hybrid DFT (HSE06) predicts that a Se substitutional on Al in ZnAl2O4 spinel (1 in 16) (remark: doubtful: it includes the strain energy of another functional's geometry) has a substitution energy of 10.99 eV.

HISS predicts that delafossite AgAlO2 (space group No. 166) has a theoretical widest gap near the Fermi level of 3.673 eV and a theoretical gap between filled and empty levels of 3.673 eV. Experimentally, it has a band gap of 3.2 eV (3-layer polytype, powder, diffuse reflectance).

MS1 gives a W substitutional on Nb (site 2 of 2) in HfNb2Mo3N6 (space group No. 149) (1 in 6) a density of states within about 0.4 eV of the Fermi level of 0.381 states/eV per atom.

DFT (r2SCAN) predicts that the (1 0 0) face of LaIr2Ga2 (space group No. 129) (6.4 Å film) has a surface energy of 1.49 J/m².